First-principles data

- scheelite-type WPbO4, (001) surface plane, film thickness 12.2 Å: HSE06@PBE calculated band-gap energy 4.63 eV; vs observed: bulk WPbO4 (I41/a): band gap = 4.7 eV (thermoluminescence and photocurrent)
- HfZrRu2Sb2 (space group R3m), (11-20) surface, 6.6 Å film: GGA-PBEsol calculated band-gap energy 0.00 eV
- In4AlGaSe3S3 (space group Cm): HSE06@PBE calculated band-gap energy 2.01 eV
- GaAlInSc2N5 (space group Cm): GGA-PBE calculated band-gap energy 1.75 eV
- beta-SbO2: HSE calculated band-gap energy 3.39 eV; vs observed: SbO2 (Pna21): band gap = 3.26 eV (powder, UV-vis absorption at room temperature)
- ZnSiPAs (space group Cc), (010) surface plane, film thickness 3.9 Å: r²SCAN calculated band-gap energy 1.52 eV
- SnO2 (tin oxide) (space group P3221): HSE06@PBE calculated band-gap energy 3.46 eV; vs observed: SnO2 (rutile, P42/mnm): band gap = 3.8 eV (powder, UV-vis-NIR diffuse reflectance)
- Sr2HfSnO6 (strontium hafnium tin oxide) (space group I4/m), (100) surface plane, film thickness 11.5 Å: HSE calculated band-gap energy 4.18 eV